First-principles data

Ca2LiIBr2ClF in P-1 by HSE06 -> calculated band gap E_g 5.8 eV
Al2Hf2O7 in Fd-3m by DD-r2SCANH with spin-orbit coupling -> calculated band gap E_g 5.7 eV
wurtzite-derived zinc antimony nitride in Cmc2_1 by r2SCAN+rVV10 -> calculated band gap E_g 0.0 eV; vs expt.: Zn2SbN3 (alloy, P63mc): band gap = 1.55 eV (film, 4.25 K, near-band-edge photoluminescence)
SnSr3Se3S in R3m by DD-RSH-CAM with spin-orbit coupling -> calculated band gap E_g 1.1 eV